Pb<sub>4</sub>CdSTe<sub>4</sub> (space group R-3m), under 4 GPa by PBEsol (remark: without LO-TO splitting) → highest zone-center phonon 203 cm-1
Sc<sub>2</sub>AsSe (space group Pmmn) by r2SCAN (remark: without LO-TO splitting) → highest zone-center phonon 266 cm-1
HgIn4Sb4S (space group R3m) by r2SCAN (remark: without LO-TO splitting) → highest zone-center phonon 299 cm-1
Li<sub>2</sub>CdGeS<sub>2</sub>Te<sub>2</sub> (space group Fmm2) by r2SCAN (remark: without LO-TO splitting) → highest zone-center phonon 386 cm-1
Na<sub>2</sub>TlPS<sub>4</sub> (space group I-42m) by SG4 (remark: without LO-TO splitting) → highest zone-center phonon 528 cm-1
Hg<sub>7</sub>S<sub>3</sub>SeTe<sub>3</sub> (space group R3m) by Stillinger-Weber (force field) (remark: without LO-TO splitting) → highest zone-center phonon 331 cm-1
In<sub>2</sub>AlBAs<sub>4</sub> (space group Amm2), in the unit cell of In<sub>2</sub>AlBP<sub>4</sub> by r2SCAN (remark: without LO-TO splitting) → highest zone-center phonon 608 cm-1
CdAlPSe (space group R3m), in the unit cell of ZnAlPSe by HSE06 (remark: without LO-TO splitting) → highest zone-center phonon 468 cm-1
Rb<sub>4</sub>Br<sub>2</sub>IClF<sub>4</sub> (space group Amm2) by PBEsol (remark: without LO-TO splitting) → highest zone-center phonon 341 cm-1
Na<sub>2</sub>LiSbSe<sub>4</sub> (space group I-4), in the unit cell of Na<sub>2</sub>LiPSe<sub>4</sub> by PBEsol (remark: without LO-TO splitting) → highest zone-center phonon 436 cm-1
CsLi2F3 (space group I4/mmm) by PBEsol (remark: without LO-TO splitting) → highest zone-center phonon 427 cm-1
zinc-blende boron phosphide (space group F-43m), uniaxially strained by -2.4% along [001] by optB88-vdW (remark: without LO-TO splitting) → highest zone-center phonon 819 cm-1 [experiment: unstrained BP (zinc blende, F-43m): highest zone-centre phonon = 794 cm⁻¹ (300 K, Raman scattering)]
LiCu<sub>2</sub>Si (space group Fm-3m), under 20 GPa by PBEsol (remark: without LO-TO splitting) → highest zone-center phonon 529 cm-1
ordered ZnS<sub>0.6</sub>Te<sub>0.4</sub> (space group C2), uniaxially strained by -3% along [010] by PBEsol (remark: without LO-TO splitting) → highest zone-center phonon 315 cm-1
trifluorosilane (space group Cmc2<sub>1</sub>), under 3 GPa by r2SCAN+D3(BJ) (remark: without LO-TO splitting) → highest zone-center phonon 2437 cm-1
Mg<sub>4</sub>Cl<sub>3</sub>FAt<sub>4</sub> (space group I-42m) by PET-MAD-S 1.6+D3(BJ) (machine-learned potential) (remark: without LO-TO splitting) → highest zone-center phonon 321 cm-1
InVSe<sub>2</sub> (space group P-6m2) by r2SCAN (remark: without LO-TO splitting) → highest zone-center phonon 378 cm-1
CoAl<sub>2</sub> (space group Fm-3m), in the unit cell of PtAl<sub>2</sub> by SevenNet-l3i5 (machine-learned potential) (remark: without LO-TO splitting) → highest zone-center phonon 203 cm-1
double perovskite strontium aluminum tantalate (space group Fm-3m), under 10 GPa by PBEsol (remark: without LO-TO splitting) → highest zone-center phonon 918 cm-1
Ba2CuIrGe6 (space group Amm2) by PBEsol (remark: without LO-TO splitting) → highest zone-center phonon 230 cm-1
Hg<sub>2</sub>ZnSeTe<sub>2</sub> (space group Imm2), uniaxially strained by -3.6% along [100], zero transverse strain by r2SCAN (remark: without LO-TO splitting) → highest zone-center phonon 191 cm-1
RuAsSe (space group P2<sub>1</sub>/c), in the unit cell of FeAsSe by r2SCAN (remark: without LO-TO splitting) → highest zone-center phonon 370 cm-1
BeAuVO4 (space group I-4) by r2SCAN+D3(BJ) (remark: without LO-TO splitting) → highest zone-center phonon 882 cm-1
Sr2Ir2InSi (space group P4mm) by HSE06 (remark: without LO-TO splitting) → highest zone-center phonon 351 cm-1